Calculated properties

Compound  Space group  System  Method  Remark  Result  experimental value
Bi2SeTe2  -  nanosheet, +0.8% in-plane biaxial strain  PBE0@PBE  doubtful: the k-points may have missed a band edge, or a crossing of bands  calculated band gap 1.88 eV  -
Cd2MgO3  Imm2, orthorhombic  -  SevenNet-0 (machine-learned potential)  -  mean atomic volume 15.3 Å3/atom  -
PdNiSi2  P4mm  -  r²SCAN  -  D(E) averaged from about 0.2 eV below to about 0.2 eV above E_F 0.263 states/eV per atom; mean magnitude of the group velocity on the Fermi surface 6.658 10⁵ m/s  -
LuRbS2  R-3m, rhombohedral  lattice fixed to that of CsLuS2  HSE06@PBE  -  calculated band gap 3.43 eV  LuRbS2 (R-3m): band gap = 4.0 eV (doped, band edge in photoluminescence excitation)
Pb2OFCl  Cmme  -  HSE06@PBE  -  calculated band gap 3.59 eV  -
InLuO3  R32  -  PBE  doubtful  hole effective mass m_h* harmonically averaged over directions 1.761 m_0  -
S2Sc2Se  P-3m1, trigonal  -  PET-OMat-S+D3(BJ) (machine-learned potential)  -  C44 1.80 GPa; ν_VRH 0.377  -
hexagonal Gd2O3  P-3m1  -  PBE  -  largest on-site spin moment 6.881 μB  -
Ga4S3Te3  Cm  -  PBE+D3(BJ)  -  mean atomic volume 24.4 Å3/atom  -
Hf2NTe  Pmm2, orthorhombic  -  PBE  doubtful  density ρ 11.46 g/cm³  -
CdGeN2  P3m1, trigonal  ε_biax = +2% in the (10-10) plane  MACE-MPA-0 (machine-learned potential)  -  total energy per atom referenced to zero strain 7.660 meV per atom; mean in-plane normal stress in the tension-positive convention 4.369 GPa  -
O4Sb4SeTe  C2/m, monoclinic  -  MACE-MPA-0 (machine-learned potential)  without LO-TO splitting  ω_max(Γ) 423 1/cm  -
wurtzite MgTe  -  ε_biax = -3% in the (10-10) plane  PBE  -  lowest optical-branch frequency at the BZ center (negative for an imaginary mode) 35.41 1/cm; mean clamped-ion dielectric constant 5.526; direction-averaged n(0) 2.351  -
MgO2Zn  P3m1, trigonal  ε_biax = +0.5% in the (0001) plane  optB88-vdW  -  mean atomic volume 12.2 Å3/atom  -
TaTi  Cmmm, orthorhombic  ε_biax = +1% in the (001) plane  EAM (force field)  -  total energy per atom referenced to zero strain 2.810 meV per atom; mean in-plane normal stress in the tension-positive convention 2.471 GPa  -
CdO6PbS2  Pm, monoclinic  -  PET-OMAD-S (machine-learned potential)  -  mean atomic volume 13.4 Å3/atom  -
BaCoCrF7  C2/c, monoclinic  -  PBE+U  -  net spin moment 0.00 μB per atom  -
O3PbZr  I4/m, tetragonal  -  PBE  -  density ρ 6.441 g/cm³; average nearest-neighbor distance ⟨d_NN⟩ 2.032 Å; cell length a 13.39 Å; cell length c 3.984 Å; closest interatomic contact involving lead 2.235 Å  O3PbZr (Pbam): density = 8.3 g/cm³
cubic O3SrTi  -  uniaxial strain ∥ [110]: -0.8%  PBE  -  mean atomic volume 12.2 Å3/atom  unstrained O3SrTi (Pm-3m): volume = 11.85 Å³/atom (diffraction)
C5Ta4V  C2/m, monoclinic  -  PBE  -  mean atomic volume 10.9 Å3/atom  -
CdHgSeTe  P3m1, trigonal  uniaxial strain ∥ [0001]: -1.5%  Stillinger-Weber (force field)  -  mean atomic volume 30.5 Å3/atom  -
Mg2O7Zn5  Cm, monoclinic  ε_biax = -2.4% in the (001) plane  SevenNet-0 (machine-learned potential)  -  total energy per atom referenced to zero strain 9.360 meV per atom; mean in-plane normal stress in the tension-positive convention -5.038 GPa  -
MnNBr  P-6m2  on the lattice of ReNBr  r²SCAN  -  net spin moment 1.20 μB per atom  -
MgZn3O4  P-4m2  +1.5% uniaxial strain along [110]  rigid-ion Morse (force field)  -  total energy per atom referenced to zero strain 0.361 meV per atom; longitudinal stress in uniaxial tension (+) or compression (−) 0.685 GPa  -